Crystal; Space group; System; Method; Result; observed
In4S2SeTe; P3m1; Sb incorporated on the S sublattice (site 2 of 2), 1 in every 8 substituted; PBE+D3(BJ); "a 4.076 Å; cell length c 16.68 Å; average of the 3 shortest interatomic distances from the doping site 2.768 Å; atomic volume change ΔΩ/Ω0 2.125 %"; -
GeN4Si2; P2_1/m; -; PBEsol; "a 7.742 Å; b lattice parameter 2.965 Å; cell length c 7.774 Å"; -
cubic sodium tetraselenoantimonate; I-43m; -; PBEsol; a 7.407 Å; a = 7.501 Å (diffraction)
NbP; P63/mmc; O substituting for P, 12.5% O; PBEsol; "a 3.235 Å; cell length c 6.658 Å; average of the 6 shortest interatomic distances from the doping site 2.466 Å; atomic volume change ΔΩ/Ω0 -2.717 %"; -
Ni2AlAs; Pmn21; Zn substituting for Al, under -0.8% of biaxial strain in the (001) plane (on the ordered crystal's own axes), 25% Zn; PBE; "a 3.483 Å; b lattice parameter 5.350 Å; cell length c 5.804 Å; average of the 8 shortest interatomic distances from the doping site 2.568 Å; atomic volume change ΔΩ/Ω0 0.320 %"; -
L11 CuNi; -; Li incorporated on the Ni sublattice, doped with 25% lithium; PBEsol; "a 2.486 Å; cell length c 12.15 Å; average of the 12 shortest interatomic distances from the doping site 2.484 Å; atomic volume change ΔΩ/Ω0 0.725 %"; -
wolframite-type scandium orthotantalate; -; -; PBE; "a 4.833 Å; b lattice parameter 5.749 Å; cell length c 5.151 Å; mass per unit volume 6.730 g cm⁻³; nearest-neighbor distance averaged over all atoms 1.969 Å; interaxial angle β in the conventional cell 91.37 deg"; -
HfZrS3Se; Pm; -; PBE+D3(BJ); "a 5.844 Å; b lattice parameter 3.647 Å; cell length c 6.304 Å; mass per unit volume 5.497 g cm⁻³; nearest-neighbor distance averaged over all atoms 2.560 Å; interaxial angle β in the conventional cell 90.20 deg"; -
Au2PdSn3; P-3m1; Zn incorporated on the Pd sublattice, doped with 16.7% zinc; PBEsol; "a 4.243 Å; cell length c 16.59 Å; average of the 8 shortest interatomic distances from the doping site 2.776 Å; atomic volume change ΔΩ/Ω0 0.753 %"; -
PPdTe; Cm; -; LDA; "a 6.905 Å; b lattice parameter 3.630 Å; cell length c 4.605 Å; mass per unit volume 7.640 g cm⁻³; nearest-neighbor distance averaged over all atoms 2.461 Å; interaxial angle β in the conventional cell 93.65 deg"; -
MoSSe; P-6m2; Bi incorporated on the Mo sublattice (next to 6 S), 1 in every 8 substituted; r²SCAN+D3(BJ); "a 3.346 Å; cell length c 12.45 Å; average of the 6 shortest interatomic distances from the doping site 2.636 Å; atomic volume change ΔΩ/Ω0 5.296 %"; -
cubic indium monoarsenide; F-43m; Si incorporated on the In sublattice, doped with 3.7% silicon; PBE; "a 6.174 Å; average of the 4 shortest interatomic distances from the doping site 2.465 Å; atomic volume change ΔΩ/Ω0 -0.607 %"; -
zircon-type ZrSiO4; -; -; LDA; "a 6.571 Å; cell length c 5.956 Å"; a = 6.6, c = 5.98 Å (zircon, single crystal, high (undamaged) zircon)
Co3Cr3Ir2; P-6m2; -; LDA; "a 5.067 Å; cell length c 4.012 Å"; -
Mg2ZnO3; P-3m1; N substituting for O (next to 1 Mg and 4 Zn), 4.17% N; r2SCAN; "a 3.464 Å; cell length c 12.85 Å; average of the 5 shortest interatomic distances from the doping site 2.075 Å; atomic volume change ΔΩ/Ω0 0.291 %"; -
Mg3Zn4O7; Cm; N substituting for O (site 1 of 7), 14.3% N; PBEsol; "a 14.24 Å; b lattice parameter 3.185 Å; cell length c 7.976 Å; average of the 4 shortest interatomic distances from the doping site 1.995 Å; atomic volume change ΔΩ/Ω0 0.656 %"; -
BaSrTi2O6; Pm; Fe substituting for Ti, 1 in 8; PBEsol; "a 3.912 Å; b lattice parameter 7.823 Å; cell length c 3.922 Å; average of the 6 shortest interatomic distances from the doping site 1.905 Å; atomic volume change ΔΩ/Ω0 -1.699 %"; -
orthorhombic tridymite (SiO2); C2221; -; PBE; "a 5.033 Å; b lattice parameter 8.908 Å; cell length c 8.409 Å; mass per unit volume 2.117 g cm⁻³; nearest-neighbor distance averaged over all atoms 1.631 Å; shortest interatomic distance 1.625 Å"; a = 5.034, b = 8.755, c = 8.212 Å (diffraction, on the paper's own axes), density = 2.26 g/cm³ (α-tridymite)
wurtzite aluminium nitride; -; -; PBEsol; "a 3.114 Å; cell length c 4.984 Å; mass per unit volume 3.253 g cm⁻³; nearest-neighbor distance averaged over all atoms 1.891 Å; average distance d_avg from Al to the 4 nearest atoms 1.894 Å"; a = 3.112, c = 4.982 Å (300 K), density = 3.25 g/cm³ (hexagonal, 293 K)
cubic disilver oxide; Pn-3m; -; PBEsol; a 4.716 Å; a = 4.726 Å (cubic C3)
HfS4Se2Sn2; Cm; -; r²SCAN+D3(BJ); "a 6.402 Å; b lattice parameter 3.700 Å; cell length c 18.08 Å; mass per unit volume 5.446 g cm⁻³; nearest-neighbor distance averaged over all atoms 2.591 Å; average distance d_avg from Hf to the 6 nearest atoms 2.606 Å"; -
Ga2SSe; P-6m2; P incorporated on the S sublattice, doped with 12.5% phosphorus; r²SCAN+D3(BJ); "a 3.687 Å; cell length c 15.52 Å; average of the 3 shortest interatomic distances from the doping site 2.311 Å; atomic volume change ΔΩ/Ω0 -0.530 %"; -
Mg3Al2N4; C2/c; -; PBE; "a 9.996 Å; b lattice parameter 7.261 Å; cell length c 5.482 Å"; -
As3PSn4; Pm-3m; S incorporated on the As sublattice, 1 in every 12 substituted; PBEsol; "a 5.669 Å; average of the 6 shortest interatomic distances from the doping site 2.839 Å; atomic volume change ΔΩ/Ω0 -0.192 %"; -
AuCsO; I4/mmm; -; r2SCAN; "a 10.22 Å; cell length c 6.210 Å"; a = 10.16, c = 6.17 Å (diffraction)
AlGaLa2O6; I4/m; Y incorporated on the La sublattice, 1 in every 8 substituted; PBEsol; "a 5.373 Å; cell length c 7.704 Å; average of the 12 shortest interatomic distances from the doping site 2.669 Å; atomic volume change ΔΩ/Ω0 -0.807 %"; -
BiN2STa; P-6m2; -; r2SCAN; "a 3.589 Å; cell length c 14.01 Å"; -
Ge2Si11Sn3; Cm; -; PBE; "a 6.997 Å; b lattice parameter 4.039 Å; cell length c 26.63 Å"; -
AuCs2CuO2; C2/m; -; PBEsol; "a 10.61 Å; b lattice parameter 5.823 Å; cell length c 5.333 Å; mass per unit volume 5.635 g cm⁻³; nearest-neighbor distance averaged over all atoms 2.239 Å; interaxial angle β in the conventional cell 93.32 deg"; -
cubic SrTiO3; Pm-3m; N substituting for O, 4.17% N; PBEsol; "a 3.894 Å; average of the 2 shortest interatomic distances from the doping site 1.953 Å; atomic volume change ΔΩ/Ω0 0.544 %"; -
SnHfO3; -; sheet; r2SCAN; "a 5.371 Å; nearest-neighbor distance averaged over all atoms 2.091 Å; z_max − z_min of the atomic positions 4.409 Å; average distance d_avg from Sn to the 3 nearest atoms 2.158 Å"; -
WMoTe4; -; Sb substituting for Te (site 2 of 4) in a sheet, 1 in 24; PBE; "a 3.458 Å; b lattice parameter 6.349 Å; z_max − z_min of the atomic positions 4.265 Å; average of the 3 shortest interatomic distances from the doping site 2.775 Å; ΔA_atom/A_atom -0.736 %"; -